DFT results

Task: estimate the LAK result for W2MoReSe8 in Pmm2.
Answer: calculated energy gap 0.00 eV

Q: What does MACE-MPA-0 (machine-learned potential) give for Sr2LuNbO6 in Amm2?
A: The mean atomic volume is 15.0 Å³/atom.

Q: What does PBE+D3(BJ) give for PSeS in C2/m?
A: The formation energy per atom is -0.02 eV/atom.

Task: estimate the r2SCAN+D3(BJ) result for elemental bismuth in P63/mmc.
Answer: DOS within ~0.2 eV of EF 0.644 states/eV per atom and ⟨vF⟩ 11.43 10⁵ m/s

Task: estimate the DFT (r2SCAN) result for NbP in P63mc (remark: doubtful).
Answer: DOS within ~0.2 eV of EF 0.397 states/eV per atom

Task: estimate the DFT (r2SCAN) result for ThAu2Al2 in P4/nmm (-0.75% biaxial strain in the (110) plane).
Answer: wavenumber of the lowest-lying optical phonon at the Brillouin zone centre (negative if imaginary) 56.59 cm⁻¹

Q: What does DFT (PBE) give for KLiPdBr4 in Pmmm (remark: doubtful)?
A: The mean high-frequency relative permittivity is 3.397.

Q: What does rigid-ion Morse (force field) give for GeSiO4 in P21212 (+2.4% biaxial strain in the (100) plane)?
A: The energy relative to the unstrained structure is 17.53 meV atom⁻¹ and the avg. in-plane stress (+ = tension) is 12.65 GPa.

Q: What does PBE0 give for TlAlSb2 in P-4m2 (+3% shear strain between [100] and [001]) (remark: doubtful: the k-mesh, or the interpolation on it, may be too coarse)?
A: The calculated energy gap is 0.90 eV.

Q: What does rev-vdW-DF2 give for FeCo3 in Pmm2 (+1% biaxial strain in the (001) plane)?
A: The mean atomic volume is 10.9 Å³/atom.

Task: estimate the PBE+D3(BJ) result for Zr3S2Se4 in C2/m (on the lattice of Sn3S2Se4).
Answer: mean NN distance 2.628 Å and average nearest-neighbor distance at the 6-coordinate Zr site 2.659 Å

Q: What does DFT (PBE) give for ScGa2AlO6 in R3 (+1% uniaxial strain along [11-20])?
A: The calculated smallest valence-to-conduction band gap at the same k-point is 3.836 eV.

Task: estimate the r2SCAN+D3(BJ) result for Na9Sn4 in Cmcm (+3% shear strain between [010] and [001]).
Answer: calculated energy gap 0.00 eV

Task: estimate the DFT (r2SCAN) result for Hf3ZrO8 in Amm2 (+1.6% biaxial strain in the (100) plane).
Answer: calculated energy gap 4.94 eV

Q: What does DFT (PBEsol) give for tungsten digermanide in I4/mmm (+1.5% shear strain between [100] and [001])?
A: The mean NN distance is 2.673 Å, the shortest bond length from Ge to its first coordination sphere is 2.670 Å and the longest Ge bond length in the first coordination shell is 2.763 Å.

Q: What does DFT (PBE) give for Ba3Ti2O7 in Fmm2 (+2% biaxial strain in the (001) plane, other dimensions held) (remark: doubtful)?
A: The hole effective mass (harmonic mean over directions) is 1.450 m_e.

Task: estimate the B3LYP result for In3As2Sb in P3m1 (remark: doubtful: the run may have ended in a false, metastable or unconverged electronic or spin state).
Answer: calculated smallest valence-to-conduction band gap at the same k-point 0.407 eV

In experiments on unstrained SiC (R3m), the volume is 10.35 Å³/atom (diffraction).
Task: estimate the DFT (LDA) result for 4H-carborundum in P63mc (+1.5% biaxial strain in the (0001) plane).
Answer: mean atomic volume 10.5 Å³/atom

Task: estimate the DFT (PBEsol) result for CoCuPt in P63/mmc.
Answer: density 13.79 g/cm^3, mean NN distance 2.451 Å, cell length a 4.213 Å, lattice constant c 4.975 Å and average nearest-neighbor distance at the 11-coordinate Pt site 2.606 Å

Task: estimate the Stillinger-Weber (force field) result for CdZn3SeTe3 in P3m1 (at 3 GPa).
Answer: wavenumber of the lowest-lying optical phonon at the Brillouin zone centre (negative if imaginary) 41.75 cm⁻¹

Task: estimate the PET-MAD-S 1.6 (machine-learned potential) result for Pb2Hg4S3Te3 in P3m1 (remark: without LO-TO splitting).
Answer: highest Γ-point phonon frequency 249 cm⁻¹

Experimentally, unstrained RuAs2 (Pnnm) has a volume of 16.61 Å³/atom (diffraction).
Q: What does SevenNet-l3i5 (machine-learned potential) give for marcasite-type ruthenium diarsenide in Pnnm (+1.5% uniaxial strain along [010])?
A: The mean atomic volume is 17.3 Å³/atom.

Task: estimate the PET-OMAD-S (machine-learned potential) result for a two-dimensional structure of W3S4Se2 (+3% uniaxial strain along a shortest lattice vector).
Answer: energy relative to the unstrained structure 10.54 meV atom⁻¹ and uniaxial membrane stress (negative in compression) 3.723 N/m

Q: What does r2SCAN+rVV10 give for KLaHfTiO6 in F-43m (remark: doubtful)?
A: The hole effective mass (harmonic mean over directions) is 1.305 m_e.